Calculated properties

| Crystal | Symmetry | System | Functional | Remark | Result | observed |
|---|---|---|---|---|---|---|
| InGa2As3 | C222_1, orthorhombic | (110) surface, 16.5 Å film | BEEF-vdW | - | electron affinity 3.90 eV | - |
| Ta4Mo5 | I4/mmm, tetragonal | (110) surface, 6.8 Å film | PBEsol | - | density of states within about 0.2 eV of the Fermi level 1.039 states/eV per atom | - |
| Sr2AsI | - | (11-20) film, about 9 Å thick (on the ordered crystal's own axes), with N for the outermost As | PBEsol | - | mean distance to the nearest neighbour 2.714 Å; height between the outermost atoms 6.722 Å; distance from a replaced site to the nearest atom of the rest of the film 2.339 Å | - |
| Cu6InO8 | Fm-3m, cubic | cadmium at the indium position (CdIn), 1 in 4 | r2SCAN+rVV10 | - | substitution energy 2.18 eV | - |
| Hf2NiGe2 | C2/m | (010) surface, 5.9 Å film | BLYP | doubtful: it includes the strain energy of another functional's geometry | surface energy 1.42 J/m2 | - |
| Hf2ZrTaSi2 | Fmm2, orthorhombic | (110) surface, 4.5 Å film | HSE06 | doubtful: it includes the strain energy of another functional's geometry | surface energy 2.28 J/m2 | - |
| Rh2Al5 | P6_3/mmc, hexagonal | zinc at the rhodium position (ZnRh) (12-fold site), 1 in 8 | PET-OMat-S (machine-learned potential) | - | substitution energy 2.92 eV | - |
| Hf5MnFe4 | P4/mmm | (110) surface, 4.4 Å film | HSE06 | - | calculated band gap 0.00 eV | - |
| Y2Co4Si3P | P4mm | neutral Si vacancy (site 3 of 3), 40-atom cell | r2SCAN | doubtful: the average over energy may be far from the value at the Fermi level itself, and can even change the other way | spin polarisation near the Fermi level 13.10 % | - |
| SrRh2Sn2 | I4/mmm | (100) surface, 6.6 Å film | rev-vdW-DF2 | - | density of states within about 0.2 eV of the Fermi level 0.643 states/eV per atom | - |
| Ba2Ca2Ag4Te3SF4 | I4mm | - | PBEsol | - | volume 21.2 Å³/atom | - |
| U4SbPN4 | Cmmm | - | rVV10 | - | energy of formation -1.33 eV/atom | - |
| CaTi2O4 | Cmcm, orthorhombic | gallium at the titanium position (GaTi), 1 in 12 | r2SCAN | - | lattice constant a 3.080 Å; lattice constant b 9.698 Å; lattice constant c 9.993 Å; mean distance from the doped site to its 6 nearest neighbours 2.010 Å; change in volume per atom -0.184 % | - |
| Rb2NaZrOF5 | I4mm, tetragonal | (100) surface, 9.2 Å film | HSE06 | - | ionization energy 7.33 eV | - |
| RhClI2 | - | 2D form | HSE12s | - | ionization energy 6.74 eV | - |
| Ca2ZnGa6 | C2/m, monoclinic | (110) surface, 5.0 Å film | MACE-MPA-0 (machine-learned potential) | - | surface energy 0.64 J/m2 | - |
| CeCu2In | Fm-3m, cubic | silver at the copper position (AgCu), 1 in 16 | HSE06 | doubtful | spin polarisation near the Fermi level -2.97 %; net spin moment of the cell 8.427 μB; largest spin moment on one atom 0.961 μB | - |
| Mg5Rh4Bi | P4/mmm | Ni substituting for Rh (14-fold site), 1 in 16 | r2SCAN | - | substitution energy 0.63 eV | - |
| Zr3Mn2Au | P4/mmm, tetragonal | (110) surface, 6.7 Å film | HSE06 | doubtful | work function 3.95 eV | - |
| RbLiSnCl6 | P312, trigonal | (11-20) surface, 6.5 Å film | HSE06 | - | mean distance to the nearest neighbour 2.476 Å; distance between the film's outermost nuclei 7.440 Å; shortest distance between two atoms 2.342 Å | - |
| Ta2W9Mo | - | thin (10-10)-oriented layer, about 8 Å thick ({211} on the underlying cubic axes), with Co for the outermost W | PBEsol | - | work function 4.37 eV | - |
| InGaNAs | Cm, monoclinic | - | r2SCAN+rVV10 | - | density of states within about 0.2 eV of the Fermi level 0.106 states/eV per atom | - |
| Fe4Co4Si3Ge | Pm, monoclinic | - | r2SCAN | - | mean distance from Si to its 10 nearest neighbours 2.466 Å; mean distance from Ge to its 10 nearest neighbours 2.492 Å | - |
| Rb2KTlBr4 | P2/m | neutral Br vacancy (next to 2 K, 3 Rb and 1 Tl), 32-atom cell | r2SCAN | - | net spin moment of the cell 1 μB; largest spin moment on one atom 0.218 μB | - |
| MgCd4O5 | I4/m, tetragonal | - | PBEsol | - | bulk modulus 146 GPa | - |
| Ba2PtPd3Ga4 | C222, orthorhombic | cadmium at the palladium position (CdPd) (5-fold site), 1 in 9 | r2SCAN-L | doubtful: it includes the strain energy of another functional's geometry | substitution energy 0.89 eV | - |
| Rb2In2As2O | C2/m | (010) surface, 8.6 Å film | r2SCAN | - | ionization energy 4.05 eV | - |
| Ba2SrPbSe4 | P2/m | neutral Pb-on-Se antisite (next to 3 Ba, 2 Pb and 1 Sr), 32-atom cell, from the pure elements | N12 | doubtful: it includes the strain energy of another functional's geometry | defect formation energy 4.33 eV | - |
| TiAl2 | Cmmm, orthorhombic | - | LDA | - | density of states within about 0.4 eV of the Fermi level 0.490 states/eV per atom | - |
| BiInSb2Te6 | P1, triclinic | neutral antimony vacancy (VSb) (site 2 of 2), 30-atom cell | rVV10 | - | density of states within about 0.4 eV of the Fermi level 0.637 states/eV per atom | - |
| ZrPdIn2 | P4/mmm, tetragonal | (110) surface, 6.8 Å film | PBEsol | - | surface energy 1.28 J/m2 | - |
| KTaO3 | Amm2, orthorhombic | - | optB88-vdW | - | volume 12.9 Å³/atom | KTaO3 (Pm-3m): volume 12.69 Å³/atom (298 K, diffraction) |